Simulation summary

crystal; space group; case; method; remark; result; expt.
Mn2CoSn; No. 216; +1% (111) biaxial strain; SCAN; doubtful: the run may have ended in a false, metastable or unconverged electronic or spin state; magnetic moment 2.26 μB/atom; unstrained Mn2CoSn (F-43m): saturation moment per atom = 0.745 μB (polycrystal, 5 K, SQUID)
La3AsP; No. 12; -; PBEsol; -; formation energy -1.18 eV/atom; -
YRu2AsSi; No. 107; -; HSE06; -; computed band gap 0.00 eV; -
Ba3SrAsBiO; Imm2; -; PBEsol; -; electron effective mass 0.16 m_e; -
RuNi2Cu; No. 187; -; HSE03; -; volume 11.7 Å³/atom; -
AgAl5; No. 10; -; EAM (force field); -; volume 16.6 Å³/atom; -
InB4N5; No. 44; -; r²SCAN; -; bulk modulus 306 GPa; -
V2Se; No. 129; -; r2SCAN+D3(BJ); -; "density 6.476 g/cm³; mean distance to the nearest neighbour 2.533 Å; lattice constant a 3.127 Å; lattice constant c 9.484 Å; mean distance from the Se site to its 9 nearest neighbours 2.792 Å"; -
Mo2WB2; No. 127; -; HISS+SOC; -; density of states within about 0.2 eV of the Fermi level 0.376 states/eV per atom; -
Pt3Cd; Cmmm; on the lattice of Pt3In; PBEsol; -; "electron-phonon coupling constant λ 0.349; electrons' mean free path at 300 K 7.534 nm"; -
LaCuSi; No. 194; -; PBEsol; -; density of states within about 0.2 eV of the Fermi level 0.546 states/eV per atom; -
NbWS2Te2; No. 156; -; rVV10; -; "elastic constant C33 53.42 GPa; elastic constant C44 3.71 GPa; Poisson's ratio (Hill average) 0.317"; -
CaMgIn4O8; No. 6; -; PBEsol; -; "mean electronic relative permittivity 4.248; long-wavelength refractive index (mean over directions) 2.061"; -
RhCu5; No. 65; [100], [001] shear strain component = +3.6%; HSE12s; -; computed band gap 0.00 eV; -
YNiGa; No. 194; -; r²SCAN; -; "shear modulus (Hill average) 33.25 GPa; Young's modulus (Hill average) 89.28 GPa; elastic constant C11 157.9 GPa; elastic constant C12 101.8 GPa; elastic constant C13 74.24 GPa; elastic constant C33 92.44 GPa"; -
Mg4SSe2Te; No. 25; -; PBEsol; -; elastic Debye temperature 236.4 K; -
HgIn4Sb4S; R3m; -; SevenNet-0+D3(BJ) (machine-learned potential); without LO-TO splitting; highest zone-center phonon 279 cm-1; -
RbZnInBr6; P312; -; PET-OMAD-S (machine-learned potential); -; volume 34.2 Å³/atom; -
Ga2GeS; No. 166; with the lattice vectors of Sc2GeS; PBEsol; -; "density of states within about 0.2 eV of the Fermi level 0.449 states/eV per atom; mean Fermi velocity 8.082 10⁵ m/s"; -
orthorhombic tridymite (SiO2); No. 20; under uniaxial strain of -2% in the [001] direction; MACE-MPA-0 (machine-learned potential); -; "energy relative to the unstrained cell 1.286 meV/atom; uniaxial stress, positive in tension -1.275 GPa"; -
Hf2AlB6; No. 191; -; RPA@r2SCAN; -; formation energy -0.63 eV/atom; -
Mg3AlGaSe6; R3m; -; MACE-MPA-0 (machine-learned potential); -; formation energy -0.91 eV/atom; -
Cu2CdSnS2Se2; No. 5; +1.5% biaxial strain parallel to (001), zero out-of-plane strain; PBEsol; without LO-TO splitting; highest zone-center phonon 302 cm-1; -
MgCd2Sn; No. 123; -; HSE06; -; "elastic constant C33 69.03 GPa; elastic constant C44 11.83 GPa; Poisson's ratio (Hill average) 0.388; longitudinal speed of sound in a polycrystal 3.134 km/s; transverse speed of sound in a polycrystal 1.343 km/s; elastic Debye temperature 159.1 K"; -